Calculations on orthorhombic CoZnSn8 intermetallic (C222, no. 21) with DFT-PBE yield a volume of 25 Å³ per atom.
With SevenNet-l3i5 (machine-learned potential), we obtain for tetragonal ordered Ba0.5Ca0.5ZrO3 (P4/mmm, no. 123) a volume of 15 Å³ per atom.
With DFT-PBEsol, we obtain for tetragonal strontium titanium tin oxide (Sr2TiSnO6) (P4/mmm, no. 123) (at 2.5 gigapascals) a volume of 12 Å³ per atom.
Calculations on orthorhombic yttrium chromite (+1.5% (001) biaxial strain) with PET-OMat-S (machine-learned potential) (remark: not the ground state) yield a volume of 12 Å³ per atom.
With spline MEAM (force field), we obtain for R8 silicon (+0.5% (0001) biaxial strain) (remark: doubtful: this method may have relaxed the cell to another structure than the given one) a volume of 17 Å³ per atom. In the lab, unstrained Si (Fd-3m) shows a volume of 20.02 Å³/atom (298 K, diffraction).
Calculations on tetragonal TiCo2Al intermetallic (P4/mmm, no. 123) with EAM (force field) yield a volume of 14 Å³ per atom.
With MACE-MPA-0 (machine-learned potential), we obtain for trigonal InGaNSb (P3m1, no. 156) (-2% (0001) biaxial strain) a volume of 22 Å³ per atom.
Calculations on rhombohedral AlB5N6 (R3, no. 146) (at 6 gigapascals) with DFT-PBEsol yield a volume of 6 Å³ per atom.
Calculations on tetragonal KBiGe2O6 (I-42m, no. 121) with DFT-PBEsol yield a volume of 11 Å³ per atom.
Calculations on orthorhombic FePtNi2 intermetallic (Pmmm, no. 47) with DFT-PBE yield a volume of 12 Å³ per atom.
Calculations on In2SbAs (P-4m2) with PET-OMat-S (machine-learned potential) yield a volume of 33 Å³ per atom.
Calculations on trigonal scandium indium nitride (Sc2InN3) (P-3m1, no. 164) with PET-MAD-S 1.6 (machine-learned potential) yield a volume of 12 Å³ per atom.
Calculations on tetragonal thallium potassium lead iodide (TlKPb2I6) (P4/mmm, no. 123) with DFT-PBEsol yield a volume of 48 Å³ per atom.
With PET-OMAD-S (machine-learned potential), we obtain for monoclinic Cu6SbAsS8 (Pm, no. 6) (-2.4% (100) biaxial strain) a volume of 18 Å³ per atom.
Calculations on rhombohedral ruthenium cobalt nickel silicide (Ru2CoNiSi8) (R3m, no. 160) (at 8 gigapascals) with DFT-PBE yield a volume of 13 Å³ per atom.
Calculations on B2 cesium chloride with MS2 yield a volume of 35 Å³ per atom. When CsCl (Pm-3m) is measured, the volume is 34.84 Å³/atom (diffraction).